Calculated properties

compound	symmetry	system	method	remark	result	observed
monoclinic C20H18	C2	+3.6% biaxial strain in (001), no Poisson relaxation	B1WC	-	computed min. direct gap 4.292 eV	-
rhombohedral Ca2AuO2I	R-3m	+0.75% equibiaxial strain in (10-10)	HSE06	-	computed min. direct gap 3.715 eV; median optical transition energy 7.814 eV	-
orthorhombic ZnGaNO	Pca21	[100] axis strained uniaxially by -3%	HSE06	-	computed min. direct gap 2.622 eV	-
BaCrO4	I41/a	-	DD-RSH-CAM	-	computed min. direct gap 5.634 eV	BaCrO4 (Pnma): band gap 2.63 eV
monoclinic ZrSn3S8	Cm	-	r²SCAN-L	-	computed min. direct gap 1.050 eV	-
beta-SnSe	-	+3% equibiaxial strain in (001)	r2SCAN	-	computed min. direct gap 0.675 eV	unstrained SnSe (orthorhombic layered, Pnma): smallest direct gap 1.06 eV (single crystal, 300 K, spectroscopic ellipsometry)
orthorhombic RhSbS	Pmn21	+1.5% [100] uniaxial strain, lateral dimensions fixed	rSCAN	doubtful: the gap is so narrow that the bands may be crossed or inverted	computed min. direct gap 1.052 eV	-
beta-TaNO	P21/c	at 15 GPa	DD-PBE0	-	computed min. direct gap 3.106 eV	TaNO (P21/c) at ambient pressure: smallest direct gap 2.67 eV (powder, optical)
Pb3Ge3S2Se4	P-3m1	-	r2SCAN	-	computed min. direct gap 0.242 eV	-
monoclinic RbGaP	C2/m	-	HSE06	-	computed min. direct gap 1.501 eV	-
rhombohedral MgCd5Se6	R3	-	r²SCAN+D3(BJ)	-	computed min. direct gap 1.419 eV	-
cubic La2Ni2O7	Fd-3m	-	HISS	-	computed min. direct gap 1.788 eV; hole conductivity effective mass (directional harmonic mean) 0.795 m_0; VRH shear modulus G 98.34 GPa; Young's modulus E in the Hill approximation 253.5 GPa; C11 299.9 GPa; C12 150.4 GPa	-